DFT results

Al<sub>2</sub>GeS in I-42d | r²SCAN's bands fitted to HSE06's (with spin-orbit coupling) | E<sub>g</sub> used (HSE06+SOC) 1.75 eV
forsterite (Mg2SiO4) in Pnma | r²SCAN, quasi-harmonic to first order | α<sub>V</sub>/3 at room temperature (r2SCAN) 9.1 ppm/K | mean α<sub>L</sub> (r²SCAN, 300–1000 K) 11.0 ppm/K | average Grüneisen parameter at room temperature (r2SCAN) 1.26 | constant-volume thermal pressure coefficient at room temperature from the r2SCAN functional 3.39 MPa/K [measured: linear thermal expansion coefficient 10 10⁻⁶/K (forsterite, typical commercial ceramic), Grüneisen parameter 1.154 (298 K)]
Lu<sub>2</sub>CdS<sub>4</sub> thiospinel | r²SCAN | formation energy from the elements -1.9 eV atom⁻¹
stannite Cu<sub>2</sub>CdSnS<sub>4</sub> in I-42m | r²SCAN | mean atomic volume 21 Å3/atom
La3CoZn in C2/m | phonons alone in r²SCAN, at 300 K | electron λ<sub>mfp</sub>(300 K) 1.9 nm | phonon-limited electrical resistivity at room temperature 177.98 uOhm cm
La<sub>3</sub>B<sub>2</sub>N<sub>4</sub>(121) surface in Immm | r²SCAN | work function 1.7 eV
Ti6ON2 in Pnnm, spin-orbit: if heavy | r²SCAN with the coupling to phonons | Sommerfeld coefficient γ (r2SCAN, SOC-corrected where applicable) 8.76 mJ/(mol K²)
LiSr2Ge3 in Fmmm | r²SCAN+rVV10 | bulk modulus 46 GPa
Hf<sub>3</sub>C<sub>2</sub>N in P-3m1 | the Boltzmann equation for a metal (on r²SCAN's electron-phonon coupling, with PBEsol's spin-orbit correction) | electron λ<sub>mfp</sub> (300 K, r2SCAN, any SOC correction applied) 16.0 nm | phonon-limited electrical resistivity at room temperature 10.42 uOhm cm | r2SCAN resistivity of a square wire of width 8 nm at room temperature, including any spin-orbit correction 26.0 uOhm cm | Drude momentum relaxation time of electrons at room temperature in r2SCAN, with any spin-orbit coupling correction included 15.8 fs | maximum-to-minimum directional resistivity ratio from r2SCAN with any spin-orbit coupling correction 1.76 | phonon-limited resistivity at room temperature along the most conductive direction (r2SCAN, with any spin-orbit correction) 8.92 uOhm cm
Te<sub>2</sub>SeO<sub>7</sub> in Pmn2<sub>1</sub> | r²SCAN+rVV10 | formation energy from the elements -0.9 eV atom⁻¹
Sc<sub>5</sub>Sb<sub>4</sub>S in I4/mmm | the bands' velocities (r²SCAN, with PBEsol's spin-orbit correction) | ħω_p (r²SCAN) 2.63 eV
Ag2CdSiO4 in I-4, (101) surface, another cut | r²SCAN (remark: may be polar) | surface energy 0.7 J m-2
Sn<sub>5</sub>Se<sub>6</sub> in C2/m | vdW-DF-cx | mean atomic volume 27 Å3/atom
MgGa<sub>2</sub>O<sub>4</sub> in P4<sub>1</sub>22 | r²SCAN | bulk modulus 198 GPa [measured: MgGa2O4 (spinel, Fd-3m): bulk modulus 192 GPa (single crystal, 298 K, derived from measured elastic stiffnesses)]
ullmannite (NiSbS) | r²SCAN | mean atomic volume 17 Å3/atom [measured: volume 17.41 Å³/atom (diffraction)]
Li<sub>2</sub>CuCoO<sub>4</sub>(211) surface in Imma | r²SCAN (remark: may be polar) | surface energy 1.6 J m-2